First-principles data

| crystal | space group | system | theory | remark | result | experiment |
|---|---|---|---|---|---|---|
| wurtzite cadmium monoxide(10-10) slab | - | thickness t = 15.7 Å | DFT-LDA | - | calculated minimum direct energy gap 0.152 eV | bulk CdO (Fm-3m): smallest direct gap 2.28 eV (100 K, thermoreflectance) |
| CrB-type molybdenum monoboride(001) slab | - | thickness t = 10.7 Å | DFT-LDA | - | density of states N(E) averaged over approximately EF ± 0.2 eV 0.600 states/eV per atom | - |
| beta-platinous iodide(001) slab | - | thickness t = 10.0 Å | DFT-LDA | doubtful: it includes the strain energy of another functional's geometry | surface energy per unit area 0.6 J/m2 | - |
| Cd2SeTe | R3m, #160 | V_{Te} (q = 0), biaxially strained by -1.2% in the (0001) plane ({111} in cubic notation), cell of 28 atoms, elemental reference states | PBE+D3 | doubtful: it includes the strain energy of another functional's geometry | E_form 2.0 eV | - |
| wurtzite boron monophosphide | - | B_{P} (q = 0), 36 atoms/cell | GGA-PBE | - | calculated widest gap in the density of states around EF 0.785 eV; calculated highest occupied to lowest unoccupied eigenvalue gap 0.000 eV | undoped BP (F-43m): band gap 2.0 eV (300 K) |
| cobalt metal (Co) | Fm-3m, #225 | - | GGA-PBE | - | density of states N(E) averaged over approximately EF ± 0.4 eV 1.100 states/eV per atom; electron spin polarization in an energy window around EF -71.52 %; maximum local spin moment 1.754 μB | Co (cubic close-packed (fcc), nanocrystalline, Fm-3m): ordered moment 1.8 μB (film, 21.6 nm, for Co, 300 K, SQUID magnetometry) |
| FeSe | P4/nmm | Sb substituting for Se, 6.25% Sb | LAK | doubtful | density of states N(E) averaged over approximately EF ± 0.4 eV 0.788 states/eV per atom | - |
| CsCl-type cobalt monoaluminide(110) slab | - | thickness t = 3.9 Å | DFT-LDA | - | workfunction 4.9 eV | - |
| BiSnSbTe4 | R3m, #160 | sheet, 1-layer-thick film | HSE03 | doubtful | electron affinity (EA) 4.4 eV | - |
| TiS2 | I-42d | (110) surface, 7.6 Å film | GGA-PBE | - | electron affinity (EA) 5.5 eV | - |
| AlGa2P3(11-20) slab | P3m1, #156 | thickness t = 3.9 Å | HSE06@PBE | - | calculated minimum direct energy gap 2.896 eV | - |
| Al3NPAs | Imm2 | (010) surface, 7.4 Å film | r²SCAN | - | average distance from each atom to its closest neighbor 2.113 angstrom; film thickness (nucleus to nucleus) 6.222 angstrom; closest atom–atom distance 1.862 angstrom | - |